Within r²SCAN, HfNi3 in Pm-3m, cubic is found to have a shear elastic modulus of 92 GPa and an E of 239 GPa.
Within r²SCAN, cubic perovskite PrAlO3 (remark: 4f moments left out) is found to have a net spin moment of 0.00 Bohr magnetons per atom.
Ac3Sb2N in Pnma, orthorhombic was studied in r2SCAN+rVV10, where its crystallographic density D_x equals 7.69 g cm⁻³, its energy above the lowest-energy combination of other phases equals -14 meV per atom and its cohesive energy equals 5.12 eV/atom.
Within HSE, Na2Ba3HgPo2Te2 in R-3m, rhombohedral is found to have a theoretical minimum direct band gap of 1.99 eV.
Within r²SCAN, Yb2Pa2O7 in Fd-3m, cubic is found to have a formation energy per atom of -3.68 eV/atom.
Within LDA, ScZr5Cu2Ga2Si7S2 in Pmmn, orthorhombic is found to have a bulk elastic modulus of 131 GPa.
Within r²SCAN, a (102)-oriented TmAl2Ge2 surface in P4/nmm, tetragonal (remark: perhaps lowered by a distortion) is found to have a surface energy σ of 0.52 J m-2.
CoPt in Pmma, orthorhombic was studied in r²SCAN, where its formation energy per atom equals -0.13 eV/atom. When CoPt (P4/mmm) is measured, the formation enthalpy is -25 kJ/mol (thermochemical compilation).
Cs2Rb6K4Na2Si4Te3F24 in R-3m was studied in r²SCAN, where its shear elastic modulus equals 7 GPa and its E equals 20 GPa.
Within r²SCAN, a (012)-oriented SrLaCdNbO6 surface in P2_1, monoclinic is found to have a surface energy σ of 1.18 J m-2.
Within r2SCAN+rVV10, PtTe3 in P-3m1, trigonal is found to have a net spin moment of 0.00 Bohr magnetons per atom.
Within GGA-PBEsol, a (111)-oriented TaZnGa2 surface in P4/mmm, tetragonal is found to have a surface energy σ of 0.76 J m-2.
Ca4CdO5 in I4/m was studied in HSE, where its volume per atom equals 13.6 Å3/atom.
Within the study of a defect (r2SCAN, against HSE06's band edges), an arsenic atom occupying a selenium lattice site in CaMg3Se4 in P-3m1, trigonal is found to have a ΔH_f of the defect at E_F = E_VBM + E_g/2 in its most favorable growth limit of 0.54 eV.
Within r²SCAN, Ba2AcSF5 in P4/nmm, tetragonal is found to have a theoretical bandgap energy of 2.83 eV.
In2GaAlAs4 in Pc, monoclinic was studied in the study of doping limits (r2SCAN, against HSE06's band edges), where its E_C − E_F at the n-type doping limit equals -0.59 eV and its p-type doping limit relative to the valence band maximum equals -0.65 eV.
Ti4C3N in R-3m was studied in LDA, where its bulk elastic modulus equals 292 GPa.
a (001)-oriented Y4Sb3O surface in C2/m, monoclinic was studied in r²SCAN (remark: perhaps lowered by a distortion), where its surface energy σ equals 0.37 J m-2.
Sn3VMo3SbO16 in Pm, monoclinic was studied in r²SCAN, where its shear elastic modulus equals 16 GPa and its E equals 37 GPa.
Within r2SCAN+rVV10, chalcopyrite MgSnP2 is found to have a shear elastic modulus of 29 GPa and an E of 75 GPa.
Within the study of doping limits (r2SCAN, against HSE06's band edges), LaB3N4 in P-62c, hexagonal is found to have a p-type doping limit relative to the valence band maximum of 0.88 eV, an E_C − E_F at the n-type doping limit of -0.06 eV and a larger of the doping-limit offsets E_C − E_lim(n) and E_lim(p) − E_V of 0.88 eV.
The (10-1) surface of Na6SrCaBi2O10 in C2 (against: water) was studied in r2SCAN+rVV10 (remark: a learned potential puts a cut that couldn't be used 0.16 J/m² lower), where its depth of the valence band maximum below the vacuum level in semilocal DFT equals 5.10 eV and its electron affinity χ from a semilocal functional equals 3.19 eV.
Within HSE, Rb2MgZn2Si2H12 in R-3m, rhombohedral is found to have a theoretical bandgap energy of 3.88 eV.
a (010)-oriented Ac2S3 surface in Pnma, orthorhombic (atoms: as cut) was studied in r²SCAN, where its depth of the valence band maximum below the vacuum level in semilocal DFT equals 4.41 eV and its electron affinity χ from a semilocal functional equals 2.73 eV.
Na2BeSiSe4 in C2/c, monoclinic was studied in HISS, where its theoretical bandgap energy E_g from HISS equals 3.29 eV and its theoretical smallest vertical gap relative to the band gap E_g, both from HISS equals 0.00 eV.
Cd2SiS4 in Pnma, orthorhombic was studied in r²SCAN, where its volume per atom equals 22.1 Å3/atom.
a (011)-oriented Ti4O surface in Pmmm, orthorhombic was studied in r²SCAN, where its surface energy σ equals 2.17 J m-2.
Within r²SCAN, Zr3In2N2 in P6_3/mmc, hexagonal is found to have a formation energy per atom of -1.15 eV/atom.
Within r2SCAN+rVV10, SrPbS2 in P4/mmm is found to have a bulk elastic modulus of 57 GPa.
Ti5Hg3B4CN in P3m1, trigonal was studied in r²SCAN, where its formation energy per atom equals -0.93 eV/atom.
Within r2SCAN+rVV10, a neutral vacancy on the tellurium sublattice in LiY2AgTe4 in P2/m, monoclinic is found to have a total magnetic moment difference (cell with one vacancy minus perfect cell) of 0.00 Bohr magnetons.
Within r2SCAN+rVV10, Li2Cr2O7 in C2/c, monoclinic is found to have a net spin moment of 0.00 Bohr magnetons per atom.